- hexagonal manganese (Mn) in No. 194, (0001)-oriented surface, slab thickness = 15.9 Å: vdW-DF3-opt1 computed band gap 0.0 eV; vs expt.: bulk Mn (P4132): band gap = 0 eV (a metal, no gap)
- Ac2PH2Br in P-3m1, Te substituting for Br, 1 in 4: r2SCAN energy of substitution 2.1 eV